| compound | space group | case | theory | remark | highest optical phonon frequency at Γ [cm⁻¹] | measured |
|---|---|---|---|---|---|---|
| FH3Na4 | P4/mmm | strained +0.75% in shear between [110] and [001] | PBEsol | without LO-TO splitting | 895 | - |
| KLiAu2S2 | Amm2 | +1.6% biaxial strain in the (001) plane, other dimensions held | PBE | without LO-TO splitting | 319 | - |
| HI2K3 | P4/mmm | - | PET-OMat-S+D3(BJ) (machine-learned potential) | without LO-TO splitting | 632 | - |
| ordered CoNiSi0.5Ge1.5 | Pm | - | SevenNet-l3i5 (machine-learned potential) | without LO-TO splitting | 372 | - |
| RbLuSe2 | R-3m | +3% uniaxial strain along [0001], other dimensions held | SevenNet-0+D3(BJ) (machine-learned potential) | without LO-TO splitting | 162 | - |
| Ge5Si | Imm2 | -3% uniaxial strain along [100] | RPBE | without LO-TO splitting | 368 | - |
| Ag2PdO2 | Immm | at 4 GPa | PBE | without LO-TO splitting | 458 | - |
| Li2O6SbTa | R3 | strained +1.5% in shear between [0001] and [11-20] | PBEsol | without LO-TO splitting | 848 | - |
| CuMgP | P-62m | - | PBE | without LO-TO splitting | 316 | - |
| ordered Cd0.5Hg0.5S0.5Se0.5 | P3m1 | -2% (0001) biaxial strain | PBEsol | without LO-TO splitting | 264 | - |
| Mn6AuZnN2 | P4/mmm | - | SevenNet-0 (machine-learned potential) | without LO-TO splitting | 544 | - |
| CdMgO3Zn | P3m1 | - | SevenNet-0 (machine-learned potential) | without LO-TO splitting | 507 | - |
| Zn2HgS3 | P3m1 | - | MACE-MPA-0 (machine-learned potential) | without LO-TO splitting | 311 | - |
| AlAsIn2P2 | P3m1 | - | PBEsol | without LO-TO splitting | 370 | - |
| Hf2AgIn | P4mm | - | PET-OMat-S (machine-learned potential) | without LO-TO splitting | 144 | - |
| BrCs3I2 | I4/mmm | (001)-plane biaxial strain: -2.25%, cell clamped out of plane | PBEsol | without LO-TO splitting | 83 | - |
| hexagonal diamond Si | P63/mmc | -0.5% [1-100] uniaxial strain | SCC-DFTB (tight binding) | without LO-TO splitting | 509 | unstrained Si (4-layer polytype, P63/mmc): highest zone-centre phonon 516 cm⁻¹ (powder, Raman at room temperature) |
| NiAs-type PtSn | P63/mmc | - | PBEsol | without LO-TO splitting | 191 | - |
| SeSn | - | two-dimensional structure, strained +0.75% along both in-plane axes | PBE | without LO-TO splitting | 195 | - |
| WC-type NNb | - | +0.5% [0001] uniaxial strain | r²SCAN | without LO-TO splitting | 526 | - |
| O6Pb2ScTa | P4/mmm | same cell size and shape as Ba2ScTaO6 | SevenNet-0 (machine-learned potential) | without LO-TO splitting | 690 | unstrained O6Pb2ScTa (Fm-3m): highest zone-centre phonon 823 cm⁻¹ (single crystal, Raman scattering) |
| GeO4Ti | Cmmm | +0.8% (001) biaxial strain | PBE | without LO-TO splitting | 758 | - |
| rock salt LaSe | - | - | PBE+D3 | without LO-TO splitting | 183 | - |
| Cr2CuF8Na | Immm | - | PET-OMat-S (machine-learned potential) | without LO-TO splitting | 512 | - |